r2SCAN+D3(BJ) gives rhombohedral AlTe in R3m (at 2 GPa) a calculated band gap of 0.86 eV.
GW (G₀W₀@PBE) predicts that vacancy-ordered double perovskite Cs2PtCl6 in Fm-3m has a calculated smallest direct gap of 4.346 eV. When it is measured, the optical gap is 2.16 eV (powder).
HISS gives monoclinic Y10PN in P2/m (+3% biaxial strain in the (001) plane, other dimensions held) a density of states within about 0.4 eV of the Fermi level of 1.042 states/eV per atom, an energy relative to the unstrained cell of 21.70 meV/atom and a mean in-plane stress, positive in tension of 3.615 GPa.
HSEsol gives orthorhombic MgRuGa in Cmcm a lowest optical phonon at the zone centre (negative if imaginary) of 100.6 cm⁻¹.
DFT-HSE06 gives tetragonal SrMgSi in P4_2/mmc (remark: doubtful: it includes the strain energy of another functional's geometry) an energy of formation of -0.10 eV/atom.
DFT-PBEsol predicts that orthorhombic HgZn2Sn2Te5 in Imm2 (remark: without LO-TO splitting) has a top optical phonon of 132 cm-1.
DFT-PBEsol gives tetragonal AuCuGa4 in P4/mmm an energy of formation of -0.18 eV/atom.
HSEsol gives rhombohedral B5P3Sb2 in R3m (+1% biaxial strain in the (0001) plane) a calculated band gap of 0.78 eV.
DFT-PBEsol predicts that tetragonal ZrAuGe2 in P4/mmm (remark: doubtful) has a mean Fermi velocity of 5.992 10⁵ m/s.
r2SCAN+rVV10 predicts that 2H-WSe2 (+6.75% shear strain between [1-100] and [11-20]) has a calculated smallest direct gap of 1.584 eV. In experiments on unstrained WSe2 (2H, P63/mmc), the smallest direct gap is 1.78 eV (single crystal, 117 K, A exciton series limit, n = 2 to 5, thickness above 200 nm, exciton absorption series).
GW (G₀W₀@r2SCAN) gives orthorhombic ordered Cd0.25Zn0.75Se0.25Te0.75 in Amm2 a calculated band gap of 1.88 eV.
rMS-RPBEl gives MnFe2ZnN in P4/mmm (+2% biaxial strain in the (110) plane, other dimensions held) a net moment of 1.60 μB/atom.